With r2SCANh, we obtain for the zirconium tungsten molybdenum oxide Zr4WMo7O32 in P1, #1 a cell volume per atom of 13.0 Å3/atom.
With r2SCAN+D4, we obtain for ScAl7C32N16H32Br24 in C2, #5 a cell volume per atom of 15.6 Å3/atom.
With r2SCAN meta-GGA, we obtain for the manganese indium nitride Mn7InN2 in P4/mmm, #123 a cell volume per atom of 13.0 Å3/atom.
With r2SCAN meta-GGA, we obtain for YRh4Ga3 in R-3m a cell volume per atom of 15.1 Å3/atom.
With HSE06 hybrid DFT, we obtain for the calcium gallium oxide Ca2Ga2O5 in Ima2, #46 a cell volume per atom of 12.1 Å3/atom.
With r2SCANh, we obtain for the zinc hafnium vanadium oxide Zn16Hf7VO32 in C2/m, #12 a cell volume per atom of 12.5 Å3/atom.
With r2SCAN+rVV10, we obtain for MnSb2Se4 in C2/m a cell volume per atom of 26.1 Å3/atom.
Calculations on the calcium bismuth oxide CaBi3O6 in R-3, #148 with r2SCAN+rVV10 yield a cell volume per atom of 15.8 Å3/atom.
Calculations on Al2GeTe in Pna2_1, #33 with HSE06 hybrid DFT yield a cell volume per atom of 26.8 Å3/atom.
With r2SCAN meta-GGA, we obtain for Sr3Sc(BO3)3 in R-3, #148 a cell volume per atom of 12.2 Å3/atom. In experiments on it, the volume is 12.20 Å³/atom (diffraction).
Calculations on Cd5Te4S in Imm2, #44 with r2SCAN+rVV10 yield a cell volume per atom of 32.4 Å3/atom.
Calculations on the hafnium silver tin germanide Hf20Ag3Sn12Ge in P-31m, #162 with r2SCAN meta-GGA yield a cell volume per atom of 20.9 Å3/atom.
Calculations on Gd3TaO7 in Cmcm with r2SCAN meta-GGA yield a cell volume per atom of 13.5 Å3/atom.
Calculations on LuScO2I2 in C2/m, #12 with r2SCAN+rVV10 yield a cell volume per atom of 23.6 Å3/atom.
With r2SCAN+rVV10, we obtain for Pd3Te8 in R-3 a cell volume per atom of 25.2 Å3/atom.
Calculations on the barium cobalt oxide Ba3CoO5 in I4/mcm, #140 with HSE06 hybrid DFT yield a cell volume per atom of 17.2 Å3/atom.
Calculations on Si4Se3S in Pmn2_1, #31 with HSE06 hybrid DFT yield a cell volume per atom of 20.8 Å3/atom.
Calculations on Pb5Zr3Ti2O15 in Cm with r2SCAN meta-GGA yield a cell volume per atom of 13.8 Å3/atom.
Calculations on NaY(SeO4)2 in I-4, #82 with r2SCAN meta-GGA yield a cell volume per atom of 12.0 Å3/atom.
With HSE06 hybrid DFT, we obtain for Bi6MoO12 in R-3 a cell volume per atom of 15.6 Å3/atom.
Calculations on the lanthanum scandium molybdenum oxide La8Sc7MoO24 in P-1, #2 with HSE06 hybrid DFT yield a cell volume per atom of 13.2 Å3/atom.
Calculations on the magnesium zinc sulfide MgZnS2 in Pna2_1, #33 with r2SCAN meta-GGA yield a cell volume per atom of 21.1 Å3/atom.
With r2SCAN meta-GGA, we obtain for full-Heusler ScCo2Ge a cell volume per atom of 13.2 Å3/atom.
Calculations on intermetallic Ti5Al2Sn in Fmmm, #69 with r2SCAN meta-GGA yield a cell volume per atom of 17.5 Å3/atom.